[r2SCAN+U] Li4Ti3O8 (space group C2, no. 5): calculated smallest valence-to-conduction band separation at the same k-point = 3.49 eV
[r2SCAN+U] NiMnRh2O6 (space group R3, no. 146): calculated smallest valence-to-conduction band separation at the same k-point = 0.27 eV
[HSE06] LiTlO2 (space group I4_1/amd, no. 141): calculated smallest valence-to-conduction band separation at the same k-point = 2.61 eV, calculated fundamental gap including spin–orbit effects = 1.18 eV, mass per unit volume = 8.48 g cm⁻³, E_hull (compound itself excluded from the hull) = 48 meV atom⁻¹
[HSEsol] Rb2LiAs7 (space group Cm, no. 8): calculated smallest valence-to-conduction band separation at the same k-point = 2.51 eV, mass per unit volume = 3.14 g cm⁻³, E_hull (compound itself excluded from the hull) = 18 meV atom⁻¹
[vdW-DF3-opt2] Sr3CdCl8 (space group R-3m, no. 166): calculated smallest valence-to-conduction band separation at the same k-point = 2.82 eV
[r2SCAN] LiGaSiS4 (space group I-4): calculated smallest valence-to-conduction band separation at the same k-point = 3.95 eV
[HSE06] vacancy-ordered double perovskite cesium titanium iodide: calculated smallest valence-to-conduction band separation at the same k-point = 1.81 eV
[r2SCAN] BaCd2Sb2 (space group P-3m1, no. 164): calculated smallest valence-to-conduction band separation at the same k-point = 0.25 eV
[HSE06] WZ gallium arsenide: calculated smallest valence-to-conduction band separation at the same k-point = 1.44 eV [lab value: GaAs (sphalerite, F-43m): band gap 1.42 eV (298 K)]
[r2SCANh] ZnGa2GeN4 (space group P-42m): calculated smallest valence-to-conduction band separation at the same k-point = 2.55 eV, mass per unit volume = 6.16 g cm⁻³, E_hull (compound itself excluded from the hull) = 33 meV atom⁻¹ [lab value: ZnGa2GeN4 (alloy, P63mc): band gap 3.02 eV]
[HSE06] RbAlMo2O8 (space group P-3): calculated smallest valence-to-conduction band separation at the same k-point = 5.60 eV
[r2SCAN] SrSn2P2 (space group P-3m1, no. 164): calculated smallest valence-to-conduction band separation at the same k-point = 0.58 eV